Computed values

We ran PBE0 on MoBaPO6 in P312 and found that its calculated energy band gap is 3.12 eV. We ran vdW-DF-C09 on NiAgF<sub>4</sub> in C2/m (on the lattice of PdAgF4) and found that its calculated energy band gap is 0.00 eV. When PtNi<sub>2</sub>Al<sub>3</sub> in P4/mmm is calculated with PBEsol, the calculated energy band gap is 0.00 eV. We ran LDA on La2PdCuO6 in R-3 (+3% biaxial strain in the (0001) plane, other dimensions held) and found that its calculated energy band gap is 0.00 eV. We ran LDA on PdF2 in Pa-3 and found that its calculated energy band gap is 0.00 eV. We ran PBEsol on RbKZnS in F-43m and found that its calculated energy band gap is 1.88 eV. When HI<sub>3</sub> in P2<sub>1</sub>/m (at 3 GPa) is calculated with HSE06+D3, the calculated energy band gap is 1.14 eV. When NiAs-type PtSn in P63/mmc is calculated with HSE06, the calculated energy band gap is 0.00 eV. As measured, it has a band gap of 0 eV (B8_1, a metal, no gap). We ran HISS on VNi<sub>2</sub>Zn<sub>3</sub> in P4/mmm (on the lattice of NbNi2Zn3) and found that its calculated energy band gap is 0.00 eV. We ran PBEsol on RuScLi2O6 in Fm-3m and found that its calculated energy band gap is 0.00 eV. When Y<sub>3</sub>ScAl<sub>4</sub> in Im-3m is calculated with LDA, the calculated energy band gap is 0.00 eV. We ran HSE12+SOC on Ti5Ir in Cmmm and found that its calculated energy band gap is 0.00 eV. We ran HSE06 on Mg<sub>3</sub>Hg<sub>2</sub>STe<sub>4</sub> in R3m (+3% uniaxial strain along [1-100], other dimensions held) and found that its calculated energy band gap is 1.04 eV. We ran HSE06 on Ag<sub>6</sub>AsPS<sub>8</sub> in Pm (on the lattice of Ag6AsPSe8) and found that its calculated energy band gap is 1.64 eV. When Hf3ZrS3Se5 in Cm is calculated with HSE06+D3(BJ), the calculated energy band gap is 1.23 eV. We ran PBEsol+D3 on C<sub>10</sub>H<sub>8</sub>ClN<sub>3</sub> in P-1 and found that its calculated energy band gap is 2.52 eV. When Mn<sub>2</sub>CoGe in P4/mmm is calculated with BEEF-vdW, the calculated energy band gap is 0.00 eV. When MgPb3Se2Te2 in Cmm2 is calculated with r2SCANh, the calculated energy band gap is 1.24 eV. We ran r²SCAN on FePtO<sub>3</sub> in Cmmm and found that its calculated energy band gap is 0.00 eV. When SrCoZnGa2 in P4/mmm is calculated with HSE03, the calculated energy band gap is 0.00 eV. We ran evGW0@r2SCAN on C2H6Mg in P21/c and found that its calculated energy band gap is 4.88 eV. We ran LDA on B19 TiPd and found that its calculated energy band gap is 0.00 eV. We ran HSE06 on palladium monosilicide in C2/m (on the lattice of NiSi) and found that its calculated energy band gap is 0.00 eV. When unstrained PdSi (B31, Pnma) is measured, the band gap is 0 eV (a metal, no gap). We ran r²SCAN on InAlBi2 in Cm and found that its calculated energy band gap is 0.00 eV. We ran HSE06 on MnBSn in P2<sub>1</sub>/m (remark: doubtful) and found that its calculated energy band gap is 0.73 eV. When K2NbCl2Br4 in C2/m (at 1.5 GPa) is calculated with PBEsol+DMFT, the calculated energy band gap is 0.00 eV. When SiN2 in Pa-3 (-2.4% uniaxial strain along [001]) is calculated with GFN1-xTB (tight binding), the calculated energy band gap is 6.99 eV. We ran r²SCAN on 1T-TiS2 in P-3m1 (-1% uniaxial strain along [0001]) and found that its calculated energy band gap is 0.15 eV. In experiments on TiS2 (P-3m1), the band gap is 0.3 eV (give or take 0.1, an indirect gap, at an unstated temperature, by angle-resolved photoemission, on a nearly stoichiometric sample). When aluminum tantalate in Cmc2<sub>1</sub> is calculated with LDA, the calculated energy band gap is 3.23 eV. When zinc-blende magnesium selenide is calculated with HSE06, the calculated energy band gap is 3.60 eV. In the lab, it shows a band gap of 4.05 eV (zinc blende, 300 K). We ran HSE06 on α-TiAu (-0.8% uniaxial strain along [001]) and found that its calculated energy band gap is 0.00 eV. We ran r2SCAN+D3(BJ) on C<sub>12</sub>H<sub>16</sub>NiO<sub>2</sub>S<sub>8</sub> in P-1 (at 4 GPa) and found that its calculated energy band gap is 0.52 eV.